## TaNbGe (space group I4/mmm, tetragonal)
SCAN+rVV10 results
remark: doubtful: it includes the strain energy of another functional's geometry
formation energy: -0.41 eV/atom

## ilmenite-type NbLiO$_{3}$
SCAN+rVV10 results
formation energy: -2.88 eV/atom
observed: NbLiO3 (rhombohedral, R3c): formation enthalpy -1342 kJ/mol (powder, 298 K, oxide melt solution calorimetry with thermochemical cycle)

## V2PdPtGe2 (space group Pmc21)
r²SCAN results
remark: not the ground state; doubtful: it includes the strain energy of another functional's geometry
formation energy: -0.41 eV/atom

## 2H-MoSSe (space group P6$_{3}$mc, hexagonal)
optB88-vdW results
remark: doubtful: it includes the strain energy of another functional's geometry
formation energy: -0.84 eV/atom

## Al$_{3}$CuRu (space group I4mm, tetragonal)
r²SCAN results
formation energy: -0.48 eV/atom

## RhSbS (space group Pmn21)
GGA-PBEsol results
formation energy: -0.61 eV/atom

## Ga$_{3}$Co$_{4}$W (space group P4/mmm, tetragonal)
r²SCAN results
formation energy: -0.09 eV/atom

## PdSrSe (space group I4$_{1}$md, tetragonal)
vdW-DF2 results
formation energy: -1.25 eV/atom

## MgPt4Ag (space group F-43m)
r²SCAN results
formation energy: -0.34 eV/atom

## Ni$_{2}$TiSi$_{6}$ (space group P$\bar{3}$m1, trigonal)
HSE results
remark: doubtful: it includes the strain energy of another functional's geometry
formation energy: -0.33 eV/atom

## V$_{5}$Te$_{2}$ (space group I4/mmm, tetragonal)
MACE-MPA-0 (machine-learned potential) results
remark: doubtful: it includes the strain energy of another functional's geometry
formation energy: -0.12 eV/atom

## In$_{11}$Nb$_{5}$ (space group P4mm, tetragonal)
GGA-PBEsol results
formation energy: 0.07 eV/atom

## Ag$_{5}$Ta (space group C2/m, monoclinic)
r²SCAN+rVV10 results
formation energy: 0.23 eV/atom

## Ta$_{2}$CdO$_{6}$ (space group P4$_{2}$/mnm, tetragonal)
vdW-DF2 results
remark: doubtful: it includes the strain energy of another functional's geometry
formation energy: -2.76 eV/atom

## TiRe$_{3}$S$_{4}$Te$_{4}$ (space group R3m, rhombohedral)
MS0 results
remark: doubtful: it includes the strain energy of another functional's geometry
formation energy: -0.47 eV/atom

## Rh$_{2}$NiTi$_{3}$ (space group P4/mmm, tetragonal)
r²SCAN results
formation energy: -0.65 eV/atom

## MnLa$_{3}$Mg (space group Pm$\bar{3}$m, cubic)
GGA-PBEsol results
formation energy: 0.09 eV/atom

## Sc5GaP6 (space group P4/mmm)
r²SCAN results
formation energy: -1.36 eV/atom

## Ti$_{3}$S$_{4}$Te$_{2}$ (space group P$\bar{3}$m1, trigonal)
rev-vdW-DF2 results
formation energy: -1.23 eV/atom

## Cd$_{2}$Cu$_{2}$Ba$_{2}$S$_{5}$ (space group C2/m, monoclinic)
GAM results
formation energy: -0.85 eV/atom

## InTi$_{7}$N$_{2}$ (space group Fm$\bar{3}$m, cubic)
MACE-MPA-0 (machine-learned potential) results
formation energy: -0.83 eV/atom

## SnWS2Se2 (space group P-3m1)
HSE results
remark: doubtful: it includes the strain energy of another functional's geometry
formation energy: -0.28 eV/atom

## Zr2SiGeO8 (space group I-4m2)
SCAN+rVV10 results
formation energy: -3.22 eV/atom

## Ca2CoO3Br (space group P4/nmm)
optB86b-vdW results
remark: doubtful: it includes the strain energy of another functional's geometry
formation energy: -2.32 eV/atom